DFT results

## Fe2Co3Pd3 [P-4m2]
PBE results
net magnetic moment: 1.47 μB per atom

## AlPS4 [I-4]
optB88-vdW results
volume: 22.2 Å³ per atom
expt.: AlPS4 (P222): volume = 23.99 Å³/atom (diffraction)

## Na2InPb [F-43m]
PBE results
density of states within about 0.2 eV of the Fermi level: 0.643 states/eV per atom
mean Fermi velocity: 6.588 10⁵ m/s

## Au4NCl [I-4m2], under an applied pressure of 16 GPa
r2SCAN results
change in volume: -11.22 %